First-principles data

Calculations on NiAuPd₃In (P6̄m2) with DFT (PBEsol) (remark: doubtful: the average over energy may be far from the value at the Fermi level itself, and can even change the other way) yield a density of electronic states g(E) within roughly 0.2 eV on either side of the Fermi level of 0.492 states/eV per atom.

With r2SCAN+D3(BJ), we obtain for Ge₃SSe₃Te₂ (P3m1) (-3.6% (0001) biaxial strain) a density of electronic states g(E) within roughly 0.2 eV on either side of the Fermi level of 0.457 states/eV per atom, an E(ε) − E(0) of 22.80 meV atom⁻¹ and a ⟨σ_∥⟩ (tension positive) of -3.914 GPa.

Calculations on Nb2CSe2 (R-3m) (+2% biaxial strain in the (0001) plane) with rev-vdW-DF2 (remark: doubtful: the average over energy may be far from the value at the Fermi level itself, and can even change the other way) yield a density of electronic states g(E) within roughly 0.2 eV on either side of the Fermi level of 0.252 states/eV per atom.

With MS-PBEl, we obtain for V₂MoO₆ (P3̄1m) a density of electronic states g(E) within roughly 0.2 eV on either side of the Fermi level of 0.249 states/eV per atom, a near-E_F spin polarization of 100 % and a largest local magnetic moment (spin contribution) of 1.477 μB.

With r2SCAN meta-GGA, we obtain for Hf3GeN (Cmcm) (-1.6% biaxial strain in the (100) plane) a density of electronic states g(E) within roughly 0.2 eV on either side of the Fermi level of 0.376 states/eV per atom, an E(ε) − E(0) of 8.380 meV atom⁻¹ and a ⟨σ_∥⟩ (tension positive) of -5.164 GPa.

With TM, we obtain for Mn3Pb (Pm-3m) (remark: not the ground state) a density of electronic states g(E) within roughly 0.2 eV on either side of the Fermi level of 0.826 states/eV per atom, a mean carrier speed at the Fermi energy of 2.018 10⁵ m/s, a near-E_F spin polarization of -54.77 % and a largest local magnetic moment (spin contribution) of 3.092 μB.

With r2SCAN meta-GGA, we obtain for MgZnSe₂ (P4/mmm) a density of electronic states g(E) within roughly 0.2 eV on either side of the Fermi level of 0.238 states/eV per atom and a mean carrier speed at the Fermi energy of 2.750 10⁵ m/s.

Calculations on Mg3Lu4Al (P4/mmm) with r2SCAN meta-GGA yield a density of electronic states g(E) within roughly 0.2 eV on either side of the Fermi level of 0.718 states/eV per atom.

With r2SCAN-L, we obtain for AgAuNiSn (P3m1) a density of electronic states g(E) within roughly 0.2 eV on either side of the Fermi level of 0.409 states/eV per atom and a mean carrier speed at the Fermi energy of 5.903 10⁵ m/s.

With r2SCAN meta-GGA, we obtain for Mo₆AlSi (P4/mmm) (constrained to the Fe₆AlSi lattice) a density of electronic states g(E) within roughly 0.2 eV on either side of the Fermi level of 0.629 states/eV per atom, a C11 of 531.9 GPa, a C12 of 590.5 GPa, a C13 of 589.1 GPa, a C33 of 533.6 GPa and a C44 of 144.1 GPa.

Calculations on TaCoNi₂ (Amm2) with MS-B86bl yield a density of electronic states g(E) within roughly 0.2 eV on either side of the Fermi level of 0.390 states/eV per atom.

With MS2, we obtain for Ag₃In₂ (Fddd) a density of electronic states g(E) within roughly 0.2 eV on either side of the Fermi level of 0.295 states/eV per atom.

Calculations on Ti3Cu4 (I4/mmm) with SCAN yield a density of electronic states g(E) within roughly 0.2 eV on either side of the Fermi level of 0.383 states/eV per atom, a near-E_F spin polarization of -7.45 % and a largest local magnetic moment (spin contribution) of 0.394 μB. Measurements on Ti3Cu4 (I4/mmm) find an ordered moment of 0.17 μB (single crystal, for Ti, 5 K, single-crystal neutron diffraction).

Calculations on BaSrMg₂Si₂ (P4mm) (under uniaxial strain of -2.4% in the [100] direction) with DFT-LDA yield a density of electronic states g(E) within roughly 0.2 eV on either side of the Fermi level of 0.108 states/eV per atom, an E(ε) − E(0) of 3.881 meV atom⁻¹ and a tension-positive uniaxial stress of -2.023 GPa.

Calculations on V₅MnFe₄ (P4/mmm) with DFT (PBEsol) yield a density of electronic states g(E) within roughly 0.2 eV on either side of the Fermi level of 1.192 states/eV per atom, a near-E_F spin polarization of 57.01 % and a largest local magnetic moment (spin contribution) of 0.952 μB.

Calculations on CaMn₂As₂ (P4/nmm) with PBEsol+SOC (remark: not the ground state; doubtful) yield a density of electronic states g(E) within roughly 0.2 eV on either side of the Fermi level of 0.923 states/eV per atom.